DFT results

trigonal In$_3$GaSe$_3$S (P3m1) | PBE+D3(BJ) | cell length a: 3.920 Å | lattice constant c: 16.42 Å
WSiC2 (P3m1) | DFT (r2SCAN) | cell length a: 3.093 Å | lattice constant c: 11.11 Å
chalcopyrite CuAlSe$_2$ | DFT (PBEsol) | cell length a: 5.562 Å | lattice constant c: 11.04 Å; vs experiment: a = 5.61, c = 10.92 Å (chalcopyrite, 298 K)
monoclinic Pb$_2$Sn$_4$Se$_3$Te$_3$ (P2/m), Bi dopant on a Pb site (next to 2 Se and 4 Te), 1/4 substitution | DFT (PBEsol) | cell length a: 7.512 Å | unit-cell edge length b: 4.374 Å | lattice constant c: 10.65 Å | average distance from the impurity site to the 6 nearest atoms: 3.097 Å | atomic volume change ΔΩ/Ω$_0$: 0.198 %
ZrTiO4 (Pc) | DFT-LDA | cell length a: 4.904 Å | unit-cell edge length b: 4.908 Å | lattice constant c: 5.284 Å | density: 5.336 g/cc | average nearest-neighbor distance: 1.896 Å | β (conventional cell): 96.41 deg; vs experiment: ZrTiO4 (orthorhombic, Pbcn): density = 5.06 g/cm³
MoGeO4 (Cmmm) | DFT (PBE) (remark: not the ground state) | cell length a: 6.557 Å | unit-cell edge length b: 6.710 Å | lattice constant c: 2.890 Å | density: 6.075 g/cc | average nearest-neighbor distance: 1.937 Å | minimum distance between any two atoms: 1.920 Å
hexagonal ReB$_2$, Ga dopant on a B site, 1/16 substitution | DFT (r2SCAN) | cell length a: 2.946 Å | lattice constant c: 7.589 Å | average distance from the impurity site to the 3 nearest atoms: 2.024 Å | atomic volume change ΔΩ/Ω$_0$: 4.367 %
CsMgF3 (Pm-3m) | DFT (r2SCAN) | cell length a: 4.185 Å
monoclinic AgCrZrSe$_4$ (P2/m) | DFT (PBE) | cell length a: 6.427 Å | unit-cell edge length b: 3.763 Å | lattice constant c: 6.823 Å
TiTaRu2 (Fm-3m) | DFT (PBE) | cell length a: 6.258 Å | density: 11.68 g/cc | average nearest-neighbor distance: 2.710 Å | minimum distance between any two atoms: 2.710 Å
trigonal TaNbSeSTe$_2$ (P3m1), P dopant on a S site (next to 3 Nb), 1/6 substitution | r2SCAN+D3(BJ) | cell length a: 3.544 Å | lattice constant c: 26.62 Å | average distance from the impurity site to the 3 nearest atoms: 2.442 Å | atomic volume change ΔΩ/Ω$_0$: 0.409 %
PtSe$_2$, freestanding sheet | DFT (r2SCAN) | cell length a: 3.704 Å | distance between the outermost atomic planes: 2.637 Å
tetragonal BaFe$_2$As$_2$ | DFT (PBEsol) | cell length a: 3.917 Å | lattice constant c: 12.38 Å; vs experiment: a = 3.962, c = 13.017 Å (tetragonal ThCr2Si2-type, powder, 297 K, X-ray diffraction)
HfS2, Cl substituting for S in a sheet, 1 in 24 | DFT (PBE) | cell length a: 3.634 Å | distance between the outermost atomic planes: 2.986 Å | average distance from the impurity site to the 3 nearest atoms: 2.709 Å | ΔA$_{atom}$/A$_{atom}$: -0.478 %
trigonal Sc$_2$InN$_3$ (P$\bar{3}$m1), Mg dopant on an In site, +3% biaxial strain in the (0001) plane (cubic {111}), 1 in 4 substituted | DFT-LDA | cell length a: 3.287 Å | lattice constant c: 7.505 Å | average distance from the impurity site to the 6 nearest atoms: 2.303 Å | atomic volume change ΔΩ/Ω$_0$: -0.829 %
AgSnSe2 (R-3m), Pb substituting for Sn, 14.3% Pb | DFT (PBE) | cell length a: 4.087 Å | lattice constant c: 19.72 Å | average distance from the impurity site to the 6 nearest atoms: 3.022 Å | atomic volume change ΔΩ/Ω$_0$: 0.795 %
monoclinic Pd$_4$AuAgSn$_4$ (Pm) | DFT (r2SCAN) | cell length a: 5.642 Å | unit-cell edge length b: 4.498 Å | lattice constant c: 7.703 Å | β (conventional cell): 90.52 deg
rhombohedral CdSnO$_3$ | DFT (r2SCAN) | cell length a: 5.490 Å | lattice constant c: 15.07 Å | density: 7.071 g/cc | average nearest-neighbor distance: 2.092 Å | Cd–neighbour distance averaged over the 6 closest atoms: 2.353 Å; vs experiment: a = 5.453, c = 14.96 Å; CdSnO3 (perovskite type, Pnma): density = 7.615 g/cm³ (X-ray cell volume)
Hf4C3N (Pm-3m), Ta substituting for Hf (next to 6 C), 1 in 16 | DFT (r2SCAN) | cell length a: 4.591 Å | average distance from the impurity site to the 6 nearest atoms: 2.262 Å | atomic volume change ΔΩ/Ω$_0$: -0.793 %
La, slab model of the (0001) surface, approximately 9 Å thick | DFT (PBE) | cell length a: 3.787 Å | average nearest-neighbor distance: 3.704 Å | distance between the outermost atomic planes: 5.980 Å
orthorhombic HfSnSiGeO$_8$ (Imm2) | DFT (PBEsol) | cell length a: 6.412 Å | unit-cell edge length b: 6.516 Å | lattice constant c: 5.997 Å
orthorhombic GaAlN$_2$ (Pmn2$_1$) | DFT (PBEsol) | cell length a: 3.146 Å | unit-cell edge length b: 5.447 Å | lattice constant c: 5.093 Å | density: 4.746 g/cc | average nearest-neighbor distance: 1.902 Å | Ga–neighbour distance averaged over the 4 closest atoms: 1.944 Å
CsCl-type RuSi | DFT (PBE) | cell length a: 2.936 Å; vs experiment: a = 2.9 Å (α, CsCl type)
InGaS3 (R32), Al substituting for Ga, 1 in 6 | DFT (PBE) | cell length a: 6.437 Å | lattice constant c: 17.27 Å | average distance from the impurity site to the 6 nearest atoms: 2.461 Å | atomic volume change ΔΩ/Ω$_0$: -0.542 %